Calculated properties

Within PBE, NbCrCSi in P4/mmm is found to have an average volume per atom of 13.0 Å^3/atom.
Within PBE+D3(BJ), GeMoAs$_{2}$F$_{4}$ in #38 (remark: doubtful) is found to have an average volume per atom of 20.3 Å^3/atom.
Ni$_{2}$CuAl in #156 was studied in r2SCAN, where its average volume per atom equals 11.3 Å^3/atom.
MgZn$_{6}$O$_{7}$ in #8 was studied in rigid-ion Morse (force field), where its average volume per atom equals 11.7 Å^3/atom.
InGaSeTe in #160 was studied in PBE+D3(BJ), where its average volume per atom equals 29.6 Å^3/atom.
Within PBEsol, orthorhombic Cu$_{3}$AsS$_{4}$ (+1.5% (001) biaxial strain) is found to have an average volume per atom of 18.1 Å^3/atom. Measurements on unstrained Cu3AsS4 (Pmn21) find a volume of 18.37 Å³/atom (diffraction).
Within SevenNet-l3i5 (machine-learned potential), MgPtZn in #74 is found to have an average volume per atom of 16.6 Å^3/atom.
Within PBE+U, EuCo$_{3}$Ni$_{2}$P$_{3}$ in #63 is found to have an average volume per atom of 13.3 Å^3/atom.
ReFe$_{3}$N in #221 was studied in MACE-MPA-0 (machine-learned potential), where its average volume per atom equals 10.6 Å^3/atom.
Within PBEsol, Mg3CuO4 in Pm-3m (-1% biaxial strain in the (001) plane) is found to have an average volume per atom of 9.2 Å^3/atom.
Within rev-vdW-DF2, AlBPSb in R3m is found to have an average volume per atom of 18.6 Å^3/atom.
ScMn$_{6}$Sn$_{3}$Si$_{3}$ in #187 was studied in PET-OMat-S (machine-learned potential), where its average volume per atom equals 15.2 Å^3/atom.
Ga$_{7}$P$_{4}$As$_{3}$ in #146 was studied in PBEsol, where its average volume per atom equals 21.1 Å^3/atom.
Within PBEsol, β′-ZnAg in #221 is found to have an average volume per atom of 15.1 Å^3/atom. In experiments on it, the volume is 15.72 Å³/atom (diffraction).
RuWO5 in I4mm (at 1.5 GPa) was studied in PBE, where its average volume per atom equals 17.1 Å^3/atom.
WMoS$_{2}$Se$_{2}$ in #8 (-0.75% (100) biaxial strain) was studied in GFN1-xTB (tight binding) (remark: doubtful: it relaxed to a cell whose proportions differ from the given one's by over 8%), where its average volume per atom equals 17.9 Å^3/atom.
ordered Hf$_{0.8}$Ti$_{0.2}$N in #12 was studied in PET-OMAD-S (machine-learned potential), where its average volume per atom equals 11.0 Å^3/atom.
Within PBEsol, HfW$_{2}$TiSi$_{4}$ in #6 (+1% (001) biaxial strain) is found to have an average volume per atom of 15.0 Å^3/atom.
Within r2SCAN, Ni$_{3}$Cu$_{3}$Sn$_{2}$ in #25 is found to have an average volume per atom of 13.2 Å^3/atom.
TiNiAl2 in Pmc21 (+2% biaxial strain in the (100) plane) was studied in PBEsol, where its average volume per atom equals 14.4 Å^3/atom.
TaW$_{4}$CN$_{4}$ in #187 (+2% (0001) biaxial strain) was studied in PET-OMAD-S (machine-learned potential), where its average volume per atom equals 10.5 Å^3/atom.
Zr$_{2}$Fe$_{2}$AsI in #160 (pressure: 5 GPa) was studied in MACE-MPA-0 (machine-learned potential), where its average volume per atom equals 16.7 Å^3/atom.
Within PBE, SnSi2CGe2 in Cm is found to have an average volume per atom of 19.3 Å^3/atom.
γ-lithium arsenate was studied in PBE, where its average volume per atom equals 11.1 Å^3/atom.